SnCoIrMn [F-43m], uniaxially strained by -2% along [110] by PBEsol -> magnetic moment 1.25 μB/atom
Ni₂Fe₂Co₃ [Imm2], under 15 GPa pressure by PBEsol -> magnetic moment 1.15 μB/atom
TiV3Mo8 [P-4m2] by PBEsol -> magnetic moment 0.09 μB/atom
Co₆RhRu [Pmm2] by WC -> magnetic moment 1.11 μB/atom
Co3Au3Sn2 [P-4m2] by HSE06 -> magnetic moment 0.65 μB/atom
NiGd₂PbO₅ [Immm] by BEEF-vdW -> magnetic moment 1.77 μB/atom
NiCoIr₆ [C2/m], magnetic moments in a 120° spiral by PBEsol (remark: doubtful) -> magnetic moment 0.00 μB/atom
Mn₂CaO₅ [Pmmn], uniaxially strained by +2% along [001] by HSE06 -> magnetic moment 0.00 μB/atom
Sn₂CuNi₈Co [P3m1] by r2SCAN+rVV10 -> magnetic moment 0.34 μB/atom
CoPt2Cu3 [Pmmm], +0.5% biaxial strain in the (001) plane by r2SCAN -> magnetic moment 0.43 μB/atom
HgCr₂N [Pmmn], cell parameters taken from Cr₂AuN by r2SCAN -> magnetic moment 1.15 μB/atom
post-perovskite ferric oxide, ε_biax = -0.8% in the (001) plane by r2SCAN -> magnetic moment 1.98 μB/atom [experiment: unstrained Fe2O3 (maghemite): saturation moment per atom 0.472 μB (powder)]
TiMn₂FeO₆ [R3] by OFR2 -> magnetic moment 0.60 μB/atom
NiCoAu₅Fe₃ [Pm] by TM -> magnetic moment 1.15 μB/atom
C₄H₁₂Br₄CuN₂ [C2/c], under 3 GPa pressure by rVV10 -> magnetic moment 0.04 μB/atom
Mn3Ge [Pm-3m], +3% uniaxial strain along [001], other dimensions held by LDA -> magnetic moment 1.21 μB/atom [experiment: unstrained Mn3Ge (D0_22, I4/mmm): saturation moment per atom 0.23 μB (298 K, composition Mn3.4Ge)]
PtFeBaP₂ [F222], uniaxially strained by -3% along [110] by HSE06 (remark: doubtful: it relaxed to a cell whose proportions differ from the given one's by over 8%) -> magnetic moment 0.00 μB/atom
Co4Fe3Ni [P-4m2], at 12 GPa by HSE06 -> magnetic moment 2.04 μB/atom
V₂SnTe₃Se₃ [P3m1] by r2SCAN+D3(BJ) -> magnetic moment 0.27 μB/atom
FeCuSr₂O₃Se [P4/nmm] by r2SCAN -> magnetic moment 0.60 μB/atom
MoFe₃ [Pm-3n] by PBEsol+SOC (remark: doubtful) -> magnetic moment 1.41 μB/atom
Al₁₀WTi [P312] by AM05 -> magnetic moment 0.00 μB/atom
PdPt₂Co [P4/mmm], up-up-down-down spin configuration by OFR2 -> magnetic moment 0.00 μB/atom
BiAgCuF₈ [Cm] by PBEsol -> magnetic moment 0.09 μB/atom
Mn9Cd3CN2 [P-3m1] by PBEsol -> magnetic moment 1.01 μB/atom
Ru2Ir9Co [P4/mmm], -2.4% biaxial strain in the (001) plane by MS1 (remark: doubtful) -> magnetic moment 0.11 μB/atom
Mn2CoPd9 [I4/mmm], I4/mmm order with 67% unlike pairs by r2SCAN -> magnetic moment 1.07 μB/atom
Gd2C [R-3m], -3% uniaxial strain along [0001], other dimensions held by HSE06 -> magnetic moment 5.16 μB/atom [experiment: unstrained Gd2C (anti-CdCl2-type layered rhombohedral, R-3m): saturation moment per atom 5.2 μB (single crystal, 2 K, vibrating sample magnetometry)]
TaMoTiO₆ [P-31c], uniaxially strained by +1.5% along [11-20] by r2SCAN -> magnetic moment 0.33 μB/atom
Sr3CuPtO6 [C2/c] by r2SCAN -> magnetic moment 0.09 μB/atom
fcc nickel, +1.5% biaxial strain parallel to (110), zero out-of-plane strain by PBEsol -> magnetic moment 0.62 μB/atom [experiment: unstrained Ni (fcc, Fm-3m): saturation moment per atom 0.61 μB]
AlFeCu₂O₄ [P-3m1] by r2SCAN (remark: doubtful: the run may have ended in a false, metastable or unconverged electronic or spin state) -> magnetic moment 0.12 μB/atom